Q: What does PET-OMat-S (machine-learned potential) give for Si2CGe (space group I-42d) (+0.75% biaxial strain in the (100) plane) (remark: without LO-TO splitting)?
A: The top optical phonon is 673 cm-1.

Task: estimate the HSE06+D3(BJ) result for an atomically thin sheet of LiCuBr2 (+1% uniaxial strain in its plane, at right angles to a shortest lattice vector, other dimensions held) (remark: doubtful: the reference from which the result counts may be unsound).
Answer: electron affinity 2.7 eV

Task: estimate the GFN1-xTB (tight binding) result for ordered Sn0.125Si0.375Ge0.5 (space group Pmm2) (-3% biaxial strain in the (001) plane).
Answer: volume 23 Å³/atom

Q: What does LDA give for alpha-iron?
A: The bulk modulus is 255 GPa.
In the lab, it shows a bulk modulus of 169.8 GPa (293 K, soft iron).

Q: What does PBE+U give for tetragonal lanthanum vanadate (space group I41/amd)?
A: The largest spin moment on one atom is 0.000 μB.

Task: estimate the PBEsol result for RbBF4 (rubidium tetrafluoroborate) (space group Cmcm) (remark: without LO-TO splitting).
Answer: top optical phonon 1067 cm-1

Q: What does Tersoff (force field) give for Ge2Si3 (space group Cm)?
A: The volume is 21 Å³/atom.

Task: estimate the RPBE result for Fe3Ni (space group Pm-3m) (on the lattice of Fe3Pt).
Answer: theoretical band gap 0.0 eV

Q: What does PBE give for Li2BiPF12 (space group P-1)?
A: The theoretical smallest direct gap is 2.542 eV.

Task: estimate the LDA result for ordered Mo0.75W0.25S2 (space group Imm2) (+1% biaxial strain in the (010) plane) (remark: doubtful).
Answer: mean electron mass 0.58 m_e

Q: What does SevenNet-l3i5 (machine-learned potential) give for MgCdZnO3 (space group Cm) (+1.5% shear strain between [010] and [001])?
A: The lowest optical phonon at the zone centre (negative if imaginary) is 88.27 cm⁻¹.

Task: estimate the PBEsol result for NiCdO4 (space group Amm2).
Answer: net moment 0.0 μB/atom

Q: What does PBE+D3(BJ) give for Se (selenium) (space group Pbam)?
A: The density of states within about 0.2 eV of the Fermi level is 0.494 states/eV per atom and the energy relative to the P3121 structure is 102.8 meV/atom.

Task: estimate the PET-OMat-S (machine-learned potential) result for ordered Hg0.5Cd0.5Se0.5Te0.5 (space group Pm).
Answer: volume 33 Å³/atom

Q: What does r2SCAN give for CeAu4Si2 (space group Cmmm) (remark: doubtful)?
A: The density of states within about 0.2 eV of the Fermi level is 0.380 states/eV per atom and the spin polarisation near the Fermi level is 18.04 %.

Q: What does PBEsol give for Ru2Rh (space group Cmcm) (-3% biaxial strain in the (100) plane)?
A: The volume is 13 Å³/atom.

Task: estimate the vdW-DF2 result for VReS3Te (space group P3m1) (on the lattice of WReS3Te).
Answer: density of states within about 0.2 eV of the Fermi level 0.652 states/eV per atom, spin polarisation near the Fermi level -29.11 % and largest spin moment on one atom 0.735 μB

Task: estimate the PBE+D3 result for anti-Ruddlesden–Popper Ca4As2O (space group I4/mmm) (+2% uniaxial strain along [001], other dimensions held).
Answer: hole mass (harmonic mean over directions) 0.309 m_e

Task: estimate the MACE-MPA-0 (machine-learned potential) result for SrAl2TiO6 (space group P4/mmm).
Answer: elastic constant C44 89.60 GPa, Poisson's ratio (Hill average) 0.261, longitudinal speed of sound in a polycrystal 8.311 km/s, transverse speed of sound in a polycrystal 4.724 km/s and elastic Debye temperature 722.6 K

Q: What does LAK give for GeSb2Te4 (GST124) (space group I-4m2) (remark: doubtful: it includes the strain energy of another functional's geometry)?
A: The energy of formation is 0.1 eV/atom.
As measured, GeSb2Te4 (layered tetradymite-like, R-3m) has a formation enthalpy of -79.14 kJ/mol (298 K, silver-saturated, extrapolated from 455-505 K, EMF of galvanic cells).

Q: What does MACE-MPA-0 (machine-learned potential) give for InLiSe (space group P4/mmm)?
A: The bulk modulus is 23 GPa.

Q: What does PBE give for SnOS (space group P213) (remark: doubtful)?
A: The mean distance to the nearest neighbour is 2.313 Å.

Q: What does PBEsol give for ordered PtGe0.5Si0.5 (space group Pmc21)?
A: The lattice constant a is 3.652 Å, the lattice constant b is 6.030 Å, the lattice constant c is 5.662 Å, the density is 13.07 g/cm³, the mean distance to the nearest neighbour is 2.441 Å and the shortest distance from Si to its first shell of neighbours is 2.404 Å.

Task: estimate the rigid-ion Morse (force field) result for BaSr2Ge3O9 (space group P4/mmm) (+1.5% biaxial strain in the (110) plane).
Answer: energy relative to the unstrained cell 6.467 meV/atom and mean in-plane stress, positive in tension 5.883 GPa

Task: estimate the PBEsol result for FeCr2O4 (space group Fd-3m) (+2% biaxial strain in the (001) plane).
Answer: volume 10 Å³/atom
When unstrained FeCr2O4 (Fd-3m) is measured, the volume is 10.50 Å³/atom (diffraction).

Q: What does MACE-MPA-0+D3(BJ) (machine-learned potential) give for LaAlH6 (space group R-3m) (-0.5% biaxial strain in the (0001) plane) (remark: without LO-TO splitting)?
A: The top optical phonon is 1672 cm-1.

Task: estimate the PBE result for Fe2CoPt (space group Pmm2) (-0.8% biaxial strain in the (001) plane).
Answer: volume 13 Å³/atom

Q: What does rev-vdW-DF2 give for ordered GeS0.25Te0.75 (space group Pm) (+2% uniaxial strain along [001], other dimensions held)?
A: The mean distance to the nearest neighbour is 2.720 Å, the shortest distance from S to its first shell of neighbours is 2.492 Å and the longest distance from S to its first shell of neighbours is 2.589 Å.

Q: What does MACE-MPA-0 (machine-learned potential) give for ordered InGa0.5Al0.5Se3 (space group Cm)?
A: The bulk modulus is 46 GPa.

Q: What does PBE give for orthorhombic lanthanum tantalate (+1.5% biaxial strain in the (001) plane)?
A: The lattice constant a is 4.032 Å, the lattice constant b is 15.22 Å, the lattice constant c is 5.596 Å, the density is 7.426 g/cm³, the mean distance to the nearest neighbour is 2.047 Å and the shortest distance from O to its first shell of neighbours is 1.925 Å.
In experiments on LaTaO4 (Cmc21), a = 3.946, b = 14.706, c = 5.664 Å (diffraction, on the paper's own axes).

Q: What does PBE give for ordered LiCl0.75Br0.25 (space group C2/m) (-2.4% biaxial strain in the (010) plane)?
A: The energy relative to the unstrained cell is 4.739 meV/atom and the mean in-plane stress, positive in tension is -1.817 GPa.

Task: estimate the r2SCAN result for B2 HgMn.
Answer: density of states within about 0.4 eV of the Fermi level 0.462 states/eV per atom and largest spin moment on one atom 4.176 μB
Experiment gives it an ordered moment of 3.9 μB (for Mn, neutron diffraction).